[DFT (r2SCAN)] triclinic Bi8Sb7AsO32 in P-1, triclinic: net magnetization = 0.00 μB per atom
[r²SCAN+rVV10] monoclinic intermetallic Pd4AuIn in C2/m, monoclinic: formation energy per atom = -0.36 eV/atom
[DFT (r2SCAN)] orthorhombic intermetallic Sc6MgRu5 (011) surface in Immm, orthorhombic: surface formation energy = 1.55 J/m2
[r²SCAN+rVV10] cubic intermetallic Ni2TaGa in Fm-3m, cubic: modulus of rigidity = 54 GPa, elastic modulus = 149 GPa
[r²SCAN+rVV10] hexagonal rubidium telluride (Rb2Te2) in P-62m, hexagonal: net magnetization = 0.00 μB per atom
[DFT (r2SCAN)] orthorhombic strontium lanthanum oxide (Sr2La2O5) in Cmce, orthorhombic: high-frequency dielectric constant ε_∞ (r2SCAN) = 4.24
[DFT (r2SCAN)] o-thulium manganite: formation energy per atom = -3.09 eV/atom
[DFT (r2SCAN)] orthorhombic CdAsP (121) surface in I2_12_12_1, orthorhombic: surface formation energy = 0.59 J/m2
[r²SCANh] cubic nickel monoxide in Fm-3m, cubic: volume per atom = 9.0 Å³/atom [observed: volume 9.11 Å³/atom (diffraction)]
[DFT (LDA)] tetragonal yttrium gold silicide (YAu2Si2) in I4/mmm, tetragonal: volume per atom = 17.6 Å³/atom
[DFT (r2SCAN)] Ti47ReIn16 in Cm: calculated bandgap energy = 0.00 eV
[DFT (r2SCAN)] hexagonal intermetallic SrPd2Ga3 (11-21) surface in P6/mmm, hexagonal (remark: on (11−21), S next to Sr, H to Pd): r2SCAN E_act for H2S_ads dissociation = 0.31 eV, transition-state (TS) energy for H2S splitting at the r2SCAN level = -0.192 eV
[DFT (r2SCAN)] Ag2HgGeSeS3 in Pc: crystal density = 5.76 g/cm³, energy above the convex hull of competing phases = 9 meV/atom, cohesive energy of the solid = 2.97 eV/atom
[DFT (r2SCAN)] tetragonal intermetallic MnPd4 (310) surface in I4/m, tetragonal: surface formation energy = 1.73 J/m2
[band alignment in G0W0 (on r²SCAN's bands)] Nd3NS3 in Pnma, (100) surface (remark: 4f levels left out): G0W0 ionization potential = 5.64 eV, E_vac − E_CBM (G_0W_0) = 3.36 eV, VBO relative to Si (G_0W_0, lowest-energy facet, positive for a VBM below that of Si) = -0.29 eV, minimum band offset relative to Si (G0W0) = -0.29 eV, G0W0 electron injection barrier from Si at the most stable facet = 1.26 eV
[DFT (r2SCAN)] hexagonal yttrium nickel silicide (Y2Ni12Si7) in P-6, hexagonal, (0001) face, spin polarisation off: surface formation energy = 2.06 J/m2
[DFT (r2SCAN)] 2H-barium nickel trioxide (10-11) surface, slab: large: E_ads(H) from r2SCAN = -2.99 eV
[the study of adsorption in BEEF-vdW (on RPBE's structures)] tetragonal yttrium platinum arsenide (YPt5As) in P4/mmm, tetragonal, (001) face: BEEF-vdW ensemble standard deviation of the CO adsorption energy = 0.20 eV
[r²SCAN+rVV10] Pu2Al3Ge3 in Pmmm: modulus of rigidity = 65 GPa, elastic modulus = 156 GPa
[DFT (r2SCAN)] orthorhombic calcium palladium silicide (Ca3Pd4Si4) in Immm, orthorhombic, (017) face: surface formation energy = 1.06 J/m2
[hybrid DFT (HSE06)] AgTaP2O6(P2O7) in P212121: calculated smallest direct gap = 3.69 eV, calculated band gap including spin-orbit coupling = 3.53 eV
[DFT (r2SCAN)] orthorhombic AlZnON in Pmn2_1, orthorhombic: formation energy per atom = -1.70 eV/atom
[the study of doping limits (r²SCAN, against HSE06's band edges)] T2-MgAl2C2 in P-3m1: n-type Fermi-level pinning position below the conduction band edge = 0.22 eV, p-type Fermi level limit above E_v = -0.09 eV
[r²SCAN+rVV10] tetragonal lead chromium tin telluride (Pb4CrSn11Te16) in I4/mmm, tetragonal: crystal density = 6.89 g/cm³, energy above the convex hull of competing phases = 31 meV/atom, cohesive energy of the solid = 3.26 eV/atom, DOS at E_F = 0.12 per eV per atom
[DFT (r2SCAN)] tetragonal strontium titanium nitride (SrTiN2) in P4/nmm, tetragonal, (001) face: surface formation energy = 0.75 J/m2
[DFT (r2SCAN)] monoclinic yttrium diselenide in C2/m, monoclinic: elongation of the Wulff shape = 1.23, equilibrium morphology flatness = 1.09, fraction of the Wulff shape covered by the predominant {hkl} family = 52 %, mean surface energy of the equilibrium morphology = 0.443 J/m2, formation energy of a 5 nm nanoparticle = -1.703 eV/atom, sphericity of the equilibrium crystal shape = 0.84
[hybrid DFT (HSE06)] monoclinic Bi2Si2O7 in C2/m, monoclinic: volume per atom = 13.9 Å³/atom
[DFT (r2SCAN)] trigonal zirconium nitride (Zr5N4) in P-3m1, trigonal, (10-14) face: WF = 2.55 eV
[r²SCAN+rVV10] orthorhombic cesium magnesium bromide (Cs2MgBr4) in Pnma, orthorhombic: modulus of rigidity = 6 GPa, elastic modulus = 15 GPa
[DFT (r2SCAN)] tetragonal intermetallic Cu7Au5 (113) surface in P4/mmm, tetragonal: WF = 4.95 eV
[r²SCANh] cubic germanium monotelluride in Fm-3m, cubic: net magnetization = 0.00 μB per atom
[DFT (r2SCAN)] Ni7GaSi16 in Fm-3m, dilute Ga solute (remark: with the Ga on Si): dissolution energy of the dopant = -0.45 eV, dopant solution energy at the solubility limit = -0.17 eV, impurity relaxation volume Ω_rel = 0.8 Å3, E_b (solute–vacancy) = -0.17 eV